Computed values

HSE12s+SOC gives CaIrGaSn in Cmc21 (at 1 GPa) a calculated band gap of 0.00 eV.

rMS-RPBEl predicts that TaPt3Se8 in C2/m (+0.8% uniaxial strain along [001]) has a calculated band gap of 0.00 eV.

hybrid DFT (HSE06) predicts that Hf5Mo2 in I4/mmm has a calculated band gap of 0.00 eV.

revTPSS predicts that orthorhombic Ag3BiO6 in Cmmm has a calculated band gap of 0.00 eV.

GW (G0W0 from PBEsol) gives rhombohedral RbLaS2 in R-3m a calculated band gap of 3.70 eV. As measured, RbLaS2 (R-3m) has a band gap of 3.84 eV (doped, band edge in photoluminescence excitation).

DFT (PBEsol) gives Ti4MoGeSi2 in Cmmm a calculated band gap of 0.00 eV.

DFT (PBEsol) predicts that monoclinic MoSeTe in Cm has a calculated band gap of 0.71 eV.

hybrid DFT (HSE06) predicts that tetragonal Li5HCl4 in I4/mmm (+2% uniaxial strain along [110]) has a calculated band gap of 5.81 eV.

r²SCAN-L gives monoclinic Ag2CdSiSe3Te in Cm (at 1 GPa) a calculated band gap of 0.58 eV.

TPSS gives L12 PtNi3 in Pm-3m a calculated band gap of 0.00 eV.

B3PW91 predicts that monoclinic CsH3Cu2S2O10 in C2/m (remark: doubtful: the k-points may have missed a band edge, or a crossing of bands) has a calculated band gap of 0.94 eV.

DFT-LDA predicts that tetragonal BaMgNi5P2 in P4/mmm (-0.5% uniaxial strain along [110]) has a calculated band gap of 0.00 eV.

DFT-LDA gives monoclinic ZrTiGeSi3 in C2 a calculated band gap of 0.00 eV.

hybrid DFT (HSE06) gives Ca2Ta2O7 in Fd-3m (+0.5% uniaxial strain along [110]) a calculated band gap of 3.76 eV.

rev-vdW-DF2 predicts that HfTiZr2Se8 in C2 (on the lattice of HfTiZr2S8) has a calculated band gap of 0.00 eV.

DFT (PBEsol) predicts that tetragonal HfCu2Zn in P4/mmm (on the lattice of TiCu2Zn) has a calculated band gap of 0.00 eV.

DD-PBE0 gives PbS2O8 in C2/m a calculated band gap of 3.20 eV.

optB88-vdW gives trigonal WSn4C5 in P3m1 a calculated band gap of 0.00 eV.

BEEF-vdW predicts that orthorhombic Cs3BiO4 in Imm2 has a calculated band gap of 1.89 eV.

DFT (r2SCAN) predicts that rhombohedral InGa4Al2As7 in R3m has a calculated band gap of 0.64 eV.

GAM gives tetragonal ThCuPO in P4/nmm a calculated band gap of 0.00 eV.

HSE06+D3(BJ) predicts that triclinic C6H11NO5 in P1 (+1.5% uniaxial strain along [010]) has a calculated band gap of 6.63 eV.

hybrid DFT (HSE06) gives rhombohedral CdTl4P4Se in R3m (+1.2% uniaxial strain along [1-100]) a calculated band gap of 0.00 eV.

DFT (PBEsol) gives cubic K2ZrTaC6 in Fm-3m a calculated band gap of 0.00 eV.

TM gives tetragonal Y3Sc2In2N7 in I4/mmm a calculated band gap of 0.40 eV.

DFT-LDA predicts that rhombohedral InGa3Al3Sb7 in R3m (remark: doubtful: the gap is so narrow that the bands may be crossed or inverted) has a calculated band gap of 0.11 eV.

SCAN+rVV10 gives tetragonal AcInOSe2 in P4/nmm (on the lattice of AcInOS2) a calculated band gap of 0.86 eV.

DFT (PBEsol) gives 2H-ScCuO2 in P63/mmc a calculated band gap of 2.35 eV. In the lab, ScCuO2 (3-layer polytype, R-3m) shows an optical gap of 3.88 eV (powder, UV-vis absorption spectra).

hybrid DFT (HSE06) predicts that monoclinic Y2Ag2HfZrS8 in C2/m has a calculated band gap of 1.59 eV.

hybrid DFT (HSE06) gives MnB in Cmcm (-1.6% biaxial strain in the (010) plane) a calculated band gap of 0.00 eV. In the lab, unstrained MnB (Pnma) shows a band gap of 0 eV (a metal, no gap).

rVV10 gives rhombohedral Fe2Sb3 in R-3c (+1.5% biaxial strain in the (0001) plane, other dimensions held) a calculated band gap of 0.00 eV.

hybrid DFT (HSE06) gives monoclinic La4TaAs2Te in P2/m a calculated band gap of 0.00 eV.